B3PW91 run on SrCaU2O8 [P2/m], neutral U vacancy (site 1 of 2), 24-atom cell (remark: doubtful) finished: calculated largest Eg near the Fermi energy = 3.214 eV
GW (G0W0@PBEsol) run on zinc-blende MgS, neutral interstitial sulfur, 54 atoms per supercell finished: calculated largest Eg near the Fermi energy = 3.954 eV, calculated ε(lowest unoccupied) − ε(highest occupied) = 3.954 eV
r²SCAN+D3(BJ) run on Ga8TeSe5S2 [P1] finished: calculated largest Eg near the Fermi energy = 0.985 eV, calculated ε(lowest unoccupied) − ε(highest occupied) = 0.985 eV
DFT (PBEsol) run on Li4ZnN2 [R-3m], neutral lithium-on-zinc antisite, 28 atoms per supercell finished: calculated largest Eg near the Fermi energy = 1.160 eV, calculated ε(lowest unoccupied) − ε(highest occupied) = 0.000 eV
HISS run on Ti3Pt3GeSi2 [Imm2], neutral vacancy on the titanium sublattice (site 1 of 2), 36 atoms per supercell finished: calculated largest Eg near the Fermi energy = 0.745 eV
r²SCANh run on GdTl9Te6 [I4/m] (remark: doubtful) finished: calculated largest Eg near the Fermi energy = 0.860 eV, calculated ε(lowest unoccupied) − ε(highest occupied) = 0.860 eV
hybrid DFT (HSE06) run on Ti3GeO8 [P2], neutral O interstitial, 24-atom cell finished: calculated largest Eg near the Fermi energy = 3.866 eV, calculated ε(lowest unoccupied) − ε(highest occupied) = 3.866 eV
mBEEF run on Mg12La6Zn6AsP17 [P31m] finished: calculated largest Eg near the Fermi energy = 1.050 eV, calculated ε(lowest unoccupied) − ε(highest occupied) = 1.050 eV
DD-r²SCANH run on ScAlN2 [Pm], Ga substituting for Al (site 3 of 4), 1 in 8 finished: calculated largest Eg near the Fermi energy = 4.992 eV, calculated ε(lowest unoccupied) − ε(highest occupied) = 4.992 eV
DFT (LDA) run on Cd3ZnS3Te [P1], substitutional antimony on the cadmium site (site 2 of 6), 1/12 substitution finished: calculated largest Eg near the Fermi energy = 0.930 eV, calculated ε(lowest unoccupied) − ε(highest occupied) = 0.000 eV
hybrid DFT (HSE06) run on In3GaAl3N7 [R3m], neutral interstitial indium, 42 atoms per supercell (remark: doubtful: the moment doesn't fit the electron count, so bands are partly filled on this k-mesh) finished: calculated largest Eg near the Fermi energy = 0.332 eV, calculated ε(lowest unoccupied) − ε(highest occupied) = 0.000 eV
r²SCAN+rVV10 run on AcScO3 [Imma], neutral vacancy on the oxygen sublattice (4-fold site), 30 atoms per supercell finished: calculated largest Eg near the Fermi energy = 2.856 eV, calculated ε(lowest unoccupied) − ε(highest occupied) = 1.399 eV
DFT (PBEsol) run on Li5NbO5 [C2/c] finished: calculated largest Eg near the Fermi energy = 3.952 eV, calculated ε(lowest unoccupied) − ε(highest occupied) = 3.952 eV
DFT (PBEsol) run on Y3In3Ga2N8 [Pm], neutral Y-on-In antisite (site 1 of 3), 32-atom cell finished: calculated largest Eg near the Fermi energy = 0.926 eV, calculated ε(lowest unoccupied) − ε(highest occupied) = 0.926 eV
DFT (LDA) run on Ge4Sb2Te7 [R-3m] finished: calculated largest Eg near the Fermi energy = 0.352 eV, calculated ε(lowest unoccupied) − ε(highest occupied) = 0.352 eV
hybrid DFT (HSE06) run on Hf3GeO8 [P2/m], neutral vacancy on the hafnium sublattice (site 1 of 2), 24 atoms per supercell finished: calculated largest Eg near the Fermi energy = 2.077 eV, calculated ε(lowest unoccupied) − ε(highest occupied) = 2.077 eV, net magnetic moment of the simulation cell (spin only) = 4 Bohr magnetons, highest spin moment of any atom = 0.853 Bohr magnetons
hybrid DFT (HSE06) run on chalcopyrite CuAlS2 [I-42d], substitutional titanium on the copper site, 1/8 substitution (remark: doubtful: the moment doesn't fit the electron count, so bands are partly filled on this k-mesh) finished: calculated largest Eg near the Fermi energy = 1.766 eV, calculated ε(lowest unoccupied) − ε(highest occupied) = 0.000 eV, net magnetic moment of the simulation cell (spin only) = 2.25 Bohr magnetons, highest spin moment of any atom = 1.554 Bohr magnetons [measured: undoped CuAlS2 (I-42d): band gap = 3.49 eV (300 K, optical)]
DD-RSH-CAM run on GeBi4Te7 [P-3m1], substitutional sulfur on the tellurium site (site 2 of 4), 1/21 substitution finished: calculated largest Eg near the Fermi energy = 0.731 eV, calculated ε(lowest unoccupied) − ε(highest occupied) = 0.731 eV [measured: undoped GeBi4Te7 (P-3m1): band gap = 0.21 eV (powder, temperature dependence of resistivity in the intrinsic region)]
PBE0 run on HfPt3S2Se6 [Cm] finished: calculated largest Eg near the Fermi energy = 1.244 eV, calculated ε(lowest unoccupied) − ε(highest occupied) = 1.244 eV
HISS+SOC run on SrAg2Te2 [I4/mmm] finished: calculated largest Eg near the Fermi energy = 1.512 eV, calculated ε(lowest unoccupied) − ε(highest occupied) = 1.512 eV
hybrid DFT (HSE06) run on In2GaAl3Sb6 [P1], neutral vacancy on the antimony sublattice (site 1 of 3), 36 atoms per supercell finished: calculated largest Eg near the Fermi energy = 0.433 eV, calculated ε(lowest unoccupied) − ε(highest occupied) = 0.000 eV
evGW0@r²SCAN run on CsKMgPb [Ama2], substitutional sodium on the potassium site, 1/8 substitution finished: calculated largest Eg near the Fermi energy = 0.260 eV, calculated ε(lowest unoccupied) − ε(highest occupied) = 0.260 eV
N12 run on Zn8Se3Te5 [P3m1], Sb substituting for Se (site 3 of 3), 1 in 9 (remark: doubtful) finished: calculated largest Eg near the Fermi energy = 0.578 eV
hybrid DFT (HSE06) run on InGa2P3 [C2], neutral interstitial indium, 36 atoms per supercell finished: calculated largest Eg near the Fermi energy = 1.111 eV, calculated ε(lowest unoccupied) − ε(highest occupied) = 0.000 eV